DFT results

Q: What does DFT-HSE06 give for Sr<sub>3</sub>HfGe<sub>2</sub>O<sub>9</sub> (#164)?
A: The calculated max. energy gap near E<sub>F</sub> is 4.310 eV and the calculated gap between the highest occupied and lowest unoccupied levels is 4.310 eV.

Task: estimate the DFT-HSE06 result for As substituting for P in K3InP2 (C2/c) (1 in 8).
Answer: calculated max. energy gap near E<sub>F</sub> 1.454 eV and calculated gap between the highest occupied and lowest unoccupied levels 1.454 eV

Q: What does DFT-HSE06 give for Pt substituting for In in chalcopyrite AgInSe2 (I-42d) (1 in 8)?
A: The calculated max. energy gap near E<sub>F</sub> is 0.208 eV and the calculated gap between the highest occupied and lowest unoccupied levels is 0.000 eV.
Experimentally, undoped AgInSe2 (I-42d) has a band gap of 1.2 eV (powder, optical band gap).

Q: What does DFT-HSE06 give for Ni substituting for Sn in LiNbO3-type ZnSnO3 (R3c) (1 in 8)?
A: The calculated max. energy gap near E<sub>F</sub> is 2.418 eV and the calculated gap between the highest occupied and lowest unoccupied levels is 2.418 eV.
As measured, undoped ZnSnO3 (R3c) has a band gap of 3.4 eV.

Q: What does rVV10 give for Al replacing Mo in 2H-MoTe<sub>2</sub> (#194) (1/8 substitution)?
A: The calculated max. energy gap near E<sub>F</sub> is 0.267 eV and the calculated gap between the highest occupied and lowest unoccupied levels is 0.000 eV.
In the lab, undoped MoTe2 (P63/mmc) shows a band gap of 1.0 eV (indirect, bulk).

Task: estimate the DFT-HSE06 result for Au replacing Hg in stannite-type Cu<sub>2</sub>HgSnS<sub>4</sub> (1/4 substitution).
Answer: calculated max. energy gap near E<sub>F</sub> 0.711 eV and calculated gap between the highest occupied and lowest unoccupied levels 0.000 eV
Experiment gives undoped Cu2HgSnS4 (I-42m) a band gap of 0.83 eV (powder, UV/Vis/NIR diffuse reflectance).

Q: What does DFT-HSE06 give for Li substituting for Be (site 1 of 2) in BeAs2 (C2/c) (12.5% Li)?
A: The calculated max. energy gap near E<sub>F</sub> is 0.569 eV and the calculated gap between the highest occupied and lowest unoccupied levels is 0.000 eV.

Task: estimate the DFT (LDA) result for Ba3Hf2ZrO9 (P-3m1).
Answer: calculated max. energy gap near E<sub>F</sub> 3.315 eV and calculated gap between the highest occupied and lowest unoccupied levels 3.315 eV